Computed values

We ran GGA-PBEsol on GaSc2Y2N5 (space group R3m, no. 160) and found that its mean atomic volume is 12 Å³ per atom.
We ran GGA-PBE on ordered Sn0.5Si0.5O2 (space group Cmmm, no. 65) (at 6 GPa) and found that its mean atomic volume is 10 Å³ per atom.
When Y2ScAlO6 (space group P-6m2) is calculated with GGA-PBEsol, the mean atomic volume is 12 Å³ per atom.
As measured, MgB2 (P6/mmm) has a volume of 9.68 Å³/atom (diffraction). We ran r²SCAN on AlB2-type MgB2 and found that its mean atomic volume is 10 Å³ per atom.
We ran GGA-PBEsol on ordered CdSe0.5Te0.5 (space group R3m, no. 160) and found that its mean atomic volume is 31 Å³ per atom.
When TaVC2 (space group P-6, no. 174) (-1.2% biaxial strain in the (11-20) plane) is calculated with GGA-PBE, the mean atomic volume is 11 Å³ per atom.
Experiment gives NbN (Fm-3m) a volume of 10.52 Å³/atom (diffraction). We ran PW91 on cubic NbN and found that its mean atomic volume is 11 Å³ per atom.
We ran CHGNet 0.3.0 (machine-learned potential) on In2GaY2As (space group Amm2, no. 38) (at 1 GPa) and found that its mean atomic volume is 23 Å³ per atom.
We ran PBE+D3(BJ) on AlBN2 (space group P-6m2) and found that its mean atomic volume is 11 Å³ per atom.
We ran MACE-MPA-0 (machine-learned potential) on Ni2HfSrSb4 (space group P4mm, no. 99) (at 2 GPa) and found that its mean atomic volume is 22 Å³ per atom.
When TiSi7C8 (space group P3m1) (-4.5% biaxial strain in the (0001) plane) is calculated with DFT-LDA, the mean atomic volume is 10 Å³ per atom.
When MoTaN2 (space group P6_3/mmc, no. 194) is calculated with GGA-PBE, the mean atomic volume is 11 Å³ per atom.